DFT results

With DFT (PBEsol), we obtain for Br6K2Si in I4/m an absorption index k at 193 nm of 1.335 and a mean long-wavelength refractive index of 1.881.
With HSE06 hybrid DFT, we obtain for Ca2Nb2O7 in C2/m (-1% biaxial strain in the (001) plane) a computed bandgap energy of 5.69 eV. In the lab, unstrained Ca2Nb2O7 (phase not stated) shows a band gap of 4.3 eV (powder).
With DFT (PBEsol), we obtain for PdS in P63/mmc (+1% (0001) biaxial strain) (remark: without LO-TO splitting) an ω_max(Γ) of 219 cm-1. In the lab, unstrained PdS (tetragonal PdS, P42/m) shows a highest zone-centre phonon of 400.1 cm⁻¹ (ceramic, 10 K, Raman scattering).
With MGGAC, we obtain for O11Sc2Si4 in P-1 (at 1.5 GPa) (remark: doubtful) a hole effective mass (harmonic mean over directions) of 5.837 m₀.
With HSE06 hybrid DFT, we obtain for CoNi3Ru3 in Imm2 (remark: doubtful: it includes the strain energy of another functional's geometry) a formation enthalpy of 0.15 eV atom⁻¹.
With HSE06 hybrid DFT, we obtain for LiS2Sm in R-3m a D(E) averaged from about 0.4 eV below to about 0.4 eV above EF of 0.563 states/eV per atom, a spin polarisation near the Fermi level of 97.83 % and a maximum spin magnetic moment on a single atom of 5.222 Bohr magnetons.
With rev-vdW-DF2, we obtain for NbS4W in Cm a formation enthalpy of -1.09 eV atom⁻¹.
With rVV10, we obtain for C7H4Cl2O in P21 a cell volume per atom of 12.1 Å^3/atom. In the lab, it shows a volume of 12.56 Å³/atom (120 K, diffraction).
Calculations on FeNiPdPt in Pmm2 (-2.4% (100) biaxial strain) with DFT (PBEsol) yield a D(E) averaged from about 0.4 eV below to about 0.4 eV above EF of 0.935 states/eV per atom, a spin polarisation near the Fermi level of -55.83 %, a maximum spin magnetic moment on a single atom of 3.174 Bohr magnetons, an energy difference ΔE with respect to the unstrained lattice of 15.31 meV atom⁻¹ and a ⟨σ∥⟩ (tension positive) of -7.938 GPa.
Calculations on ScRuZn5 in P4/mmm (+1.2% biaxial strain in the (001) plane) with r2SCAN meta-GGA yield a cell volume per atom of 16.7 Å^3/atom.
With r2SCAN meta-GGA, we obtain for Co4PbSc5 in P4/mmm (remark: doubtful) a formation enthalpy of -0.35 eV atom⁻¹.
Calculations on AlAs5Y4 in I4/m with PET-OMAD-S (machine-learned potential) yield a formation enthalpy of -1.23 eV atom⁻¹.